hybrid DFT (HSE06) gives stannite Cu₂CdGeS₄ a calculated band gap of 1.7 eV. When Cu2CdGeS4 (orthorhombic wurtzite-like, Pmn21) is measured, the band gap is 2.05 eV (quoted from earlier experiment).

DFT (r2SCAN) gives MgCo₂In in P4/mmm, No. 123 a density of states within about 0.4 eV of the Fermi level of 0.848 states/eV per atom.

PBEsol+SOC gives FePtNiCu in I-4m2 a density of states within about 0.4 eV of the Fermi level of 0.660 states/eV per atom, a largest spin moment on one atom of 2.967 μB and a largest orbital moment on one atom, in size of 0.080 μB.

hybrid DFT (HSE06) predicts that YGaSiGe in P4/mmm, No. 123 (m/n superlattice, m = 1, n = 1) has a bulk modulus of 81 GPa.

DFT (r2SCAN) gives Cs₂LaScCd₂S₆ in C2/m, No. 12 (m/n superlattice, m = 1, n = 1) a mean distance from La to its 6 nearest neighbours of 2.913 Å and a mean distance from Sc to its 6 nearest neighbours of 2.700 Å.

DFT (r2SCAN) gives CoNiInSb in Pmn2₁, No. 31 a formation energy of 0.0 eV per atom.

hybrid DFT (HSE06) predicts that NbWC₂ in Pmm2, No. 25 (m/n superlattice, m = 1, n = 1) has a calculated band gap of 0.0 eV.

rVV10 gives VTe2 in P-3m1 a density of states within about 0.4 eV of the Fermi level of 0.878 states/eV per atom, a spin polarisation near the Fermi level of 63.47 %, a largest spin moment on one atom of 1.322 μB, a magnetocrystalline anisotropy (positive for an easy axis) of -0.262 meV/atom, a magnetocrystalline anisotropy per volume (positive for an easy axis) of -1.569 MJ/m³ and an orbital moment of the most magnetic element of -0.036 μB.